DFT results

compound, symmetry, system, functional, result, experiment
tetragonal LiLa2Rh2(100) surface, P4/mbm, -, DFT (r2SCAN), γ_surf 0.64 J/m2, -
La3Pt4Cu4, Immm, (121) surface, DFT (r2SCAN), r2SCAN energy change on adsorption of CH4 without dissociation -0.22 eV, -
hexagonal PrCd3P3, P6_3/mmc, -, DFT (r2SCAN), formation energy -0.63 eV atom⁻¹, -
monoclinic Li2PtO3, C2/m, -, hybrid DFT (HSE06), computed minimum direct energy gap 3.81 eV, band gap = 2.3 eV (UV-visible reflectance)
"strained Si:As (N_As = 1.3×10¹⁴ cm⁻³, ε = −0.4%)", -, -, VASP (r2SCAN), binding energy Eb 39.3 meV; r_rms 2.89 nm; freeze-out temperature 51.1 K, -
trigonal La2GeI2, P-3m1, -, vdW-DF-cx, net spin moment 0.00 μB/atom, -
chalcopyrite AgInS2, I-42d, -, hybrid DFT (HSE06), computed minimum direct energy gap 1.47 eV, "band gap = 1.9 eV (chalcopyrite, 298 K, low-temperature form)"
tetragonal BaAgP, P4/nmm, -, r2SCAN+rVV10, formation energy -0.75 eV atom⁻¹, -
ErMo6Se8, R-3, -, DFT (r2SCAN), Wulff shape elongation 1.19; equilibrium morphology flatness 1; dominant facet family's share of the equilibrium crystal shape (ECS) area 71 %; weighted surface energy of the Wulff shape 0.41 J/m2; formation energy of a 5 nm nanoparticle -0.757 eV atom⁻¹; sphericity Ψ of the equilibrium particle shape 0.87, -
TiN gate on the HfO2/SiO2 dielectric bilayer (2.57 nm/0.4 nm) with 3 O-plane and 4 contact-plane sites unoccupied and a cap plane containing 2 aluminum and 1 zirconium atoms, -, -, PBEsol interface line-up with HSE06 oxide band edges, EWF 5.20 eV, -
orthorhombic AcAlGe, Imma, -, DFT (r2SCAN), formation energy -0.66 eV atom⁻¹, -
NpPd2Ge2, I4/mmm, -, DFT (r2SCAN), average volume per atom 18.7 Å³ per atom, -
LaPt, Fm-3m, -, DFT (PBE), net spin moment 0.00 μB/atom, -
cubic HfSeS, F-43m, -, r2SCAN+rVV10, net spin moment 0.00 μB/atom, -
K2Li4O3, I4/mmm, "ion: Li, by: vacancy", the learned potential PET-MAD (on structures that it relaxed and DFT didn't), vacancy-mediated Li migration barrier (MLIP) 0.26 eV, -
hexagonal LuIr3B4, P6_3/m, -, DFT (r2SCAN), average volume per atom 11.1 Å³ per atom, -
"ZnTe–MgTe alloy (32% MgTe) doped with P to 10^18 cm⁻³, grown at 500 °C, anion share 0.6 and a hydrogen partial pressure of 10^−1 bar, with a post-growth anneal at 450 °C", -, -, VASP (PBEsol with hybrid band edges), log10 of the hole concentration in cm⁻³ 17.12; supersaturation in energy terms 0.414 eV, -
tetragonal Mg4Rh2Pt(001) surface, I4/mmm, -, RPBE, H adsorption energy (RPBE) -0.24 eV; DFT-RPBE CO adsorption energy -0.55 eV; H adsorption energy minus CO adsorption energy (RPBE) 0.31 eV, -
ZrTa4Si4, P21, no spin, r2SCAN+rVV10, formation energy -0.70 eV atom⁻¹, -
hexagonal ScAlCO, P6_3mc, -, hybrid DFT (HSE06), computed minimum direct energy gap 3.47 eV; calculated density 3.59 g/cc, -
rhombohedral SrPtF6, R-3, -, DFT (r2SCAN), net spin moment 0.00 μB/atom, -
"HfN on 2.6 nm HfO2 and 0.5 nm SiO2, oxygen plane with 1 C and 2 N, contact plane with 3 Ga, second plane with 3 C and 1 vacant", -, -, PBEsol interface line-up with HSE06 oxide band edges, EWF 4.12 eV, -
tetragonal UAl4, I4/mmm, -, DFT (r2SCAN), largest site-resolved magnetic moment 2.56 Bohr magnetons; net magnetization 0.00 T; magnitude of the spin polarisation of the Fermi-level density of states 0.0 %; ferromagnetic stabilization energy relative to the lowest competing magnetic order -17 meV per magnetic atom, -
trigonal GeTaS4, P3m1, -, r2SCAN+rVV10, calculated density 5.36 g/cc; formation energy with respect to competing phases 63 meV/atom; cohesive energy per atom 4.86 eV atom⁻¹; density of states at the Fermi level 0.30 per eV per atom, -
trigonal AgScP2S6, P-31c, -, HSE06+D3, average volume per atom 20.2 Å³ per atom, volume = 21.28 Å³/atom (diffraction)
orthorhombic ZrCu2As2, Cmcm, -, DFT (r2SCAN), formation energy -0.55 eV atom⁻¹, -
orthorhombic LaNiGe2(110) surface, Cmcm, NSP calculation, DFT (r2SCAN), γ_surf 1.18 J/m2, -
rutile-type SiO2, -, -, DFT (r2SCAN), computed minimum direct energy gap 6.51 eV, "optical gap = 8.75 eV (single crystal, 290 K, optical absorption threshold)"
"BAs containing 10^18 Be atoms/cm³, grown at 900 °C and anion richness 0.7 (0 = anion-poor, 1 = anion-rich)", -, -, our DFT code (r2SCAN), log10 of the hole concentration in cm⁻³ 17.86; acceptor ionization energy EA 0.0464 eV; supersaturation in energy terms -0.633 eV, -
hexagonal CsSb4O6Cl, P6/mmm, -, optB86b-vdW, calculated density 4.52 g/cc; formation energy with respect to competing phases 73 meV/atom, -
tetragonal Lu2O2ICl, P4mm, -, hybrid DFT (HSE06), computed Eg 4.13 eV, -
"as-grown cubic GaN with 10^15 cm⁻³ Mg doping (growth conditions: 800 °C, anion share 1)", -, -, our DFT code (r2SCAN), acceptor ionization energy EA 0.127 eV, -